At the DFT-HSE06 level, delafossite LaCuO2 in R-3m (-2.4% biaxial strain in the (0001) plane) shows a volume of 17.5 Å³/atom. When unstrained LaCuO2 (R-3m) is measured, the volume is 18.10 Å³/atom (diffraction). At the PET-MAD-S 1.6 (machine-learned potential) level, Sr3N2 in C2/m shows a lowest optical phonon at the zone centre (negative if imaginary) of 49.95 cm⁻¹. According to DD-r²SCANH+SOC, CaSn3O4 in P-62c has a calculated band gap of 2.58 eV. According to PET-OMat-S (machine-learned potential), ordered NiSn1.25Ge0.75 in P-43m (uniaxial [001] strain of +0.8%) has an energy relative to the unstrained cell of 0.340 meV/atom and a uniaxial stress, positive in tension of 0.713 GPa.